SevenNet-l3i5 (machine-learned potential) gives Ti6CoS2 (P-62m, #189) (remark: without LO-TO splitting) a highest zone-center phonon of 321 cm⁻¹. When Na2Ba2UO2S4 (P-1) is measured, the volume is 22.92 Å³/atom (100 K, diffraction). PET-MAD-S 1.6 (machine-learned potential) gives Na2Ba2UO2S4 (P-1, #2) a volume of 23.4 Å³ per atom. DFT-HSE06 gives palmierite-type Ba3Nb2O8 a theoretical band gap of 6.17 eV. DFT-r2SCAN gives RuNiPtTi (F-43m) a magnetic moment of 0.35 μB per atom. mBJ predicts that In8P7As (Fmm2, #42) has a hole mass (harmonic mean over directions) of 0.228 m_e. SevenNet-l3i5 (machine-learned potential) gives Ru2CuAl6 (C2/m) (+2.4% uniaxial strain along [100]) (remark: doubtful: it relaxed to a cell whose proportions differ from the given one's by over 8%) an energy relative to the unstrained cell of 2.676 meV/atom and a uniaxial stress, positive in tension of 2.467 GPa. rVV10 gives NiO2 (I41/amd, #141) a density of states within about 0.2 eV of the Fermi level of 0.669 states/eV per atom and an energy relative to the P-3m1 structure of 182.0 meV/atom. DFT-PBEsol predicts that Zr2Ag2Ga3Sn (Fmmm) has an elastic Debye temperature of 325.5 K. DFT-HSE06 predicts that InAl5P2As4 (P3m1, #156) has an electron effective mass of 0.34 electron masses. DFT (LDA) gives Al6AsN5 (P31m, #157) (remark: doubtful) a hole mass (harmonic mean over directions) of 1.610 m_e. DFT-HSE06 gives Cu3Se2 (R32, #155) (at 16 GPa) a theoretical band gap of 0.00 eV. DFT-r2SCAN predicts that Sr2Co2In (Immm) (spins ferromagnetic) has a volume of 25.3 Å³ per atom. PBEsol+DMFT gives Ti6IrCo (I4/mmm, #139) (sheared by +4.5% between the [110] and [001] axes) a largest lasting moment of a d shell in the paramagnet of 0.507 μB, a largest instantaneous moment of a d shell of 1.673 μB and a mass enhancement of the quasiparticles of 1.349. DFT-HSE06 gives Si3Ge5O16 (P1) (at 6 GPa) an electron effective mass of 0.45 electron masses. PET-OMat-S (machine-learned potential) predicts that V5RhSi2 (P-4m2, #115) has a lowest optical phonon at the zone centre (negative if imaginary) of 156.6 cm⁻¹. DFT-r2SCAN predicts that Ag2CoGeSe4 (Pmn21, #31) (90° spiral magnetic order) has a largest spin moment on one atom of 2.333 μB and an energy relative to the parallel start of -6.450 meV per Co atom. DFT (LDA) predicts that Ge3S2Te4 (P3m1) (-0.5% biaxial strain in the (0001) plane) has a theoretical band gap of 0.00 eV. rev-vdW-DF2 gives Mg2Ge2Se3Te3 (Cm, #8) ((001) in-plane biaxial strain of +2%) a density of states within about 0.2 eV of the Fermi level of 0.087 states/eV per atom, an energy relative to the unstrained cell of 1.176 meV/atom and a mean in-plane stress, positive in tension of 0.072 GPa. rVV10 predicts that 1T-NbS2 has a volume of 19.9 Å³ per atom. PET-OMat-S (machine-learned potential) gives Nb3MnSi2Sn2 (P-6m2, #187) a lowest optical phonon at the zone centre (negative if imaginary) of 53.54 cm⁻¹. DFT-HSE06 gives ZrSeTe (I212121, #24) (uniaxial strain ∥ [010]: -0.5%) a longest distance from Se to its first shell of neighbours of 2.529 Å and a mean transverse strain of 0.102 %. DFT-r2SCAN predicts that Ti4Co2AgIn4 (P2/m, #10) ((001) in-plane biaxial strain of +2.4%) has a volume of 18.1 Å³ per atom. vdW-DF-cx gives SbAs5S3Se6 (Cm, #8) an electron effective mass of 0.16 electron masses. EAM (force field) predicts that AgPt7 (R-3m) (at 5 GPa) has a volume of 14.9 Å³ per atom.